Computed values

Formula & Theory & Largest thermodynamic driving force for aqueous decomposition at pH 14 over the 0.6 to 1.5 V potential window, normalized per Mn atom [eV] \\
\hline
A-site-ordered perovskite Cu$_{3}$CdMn$_{4}$O$_{12}$ & derived from a Pourbaix diagram (r2SCAN, with tabulated energies of ions and oxides) & 0.71 \\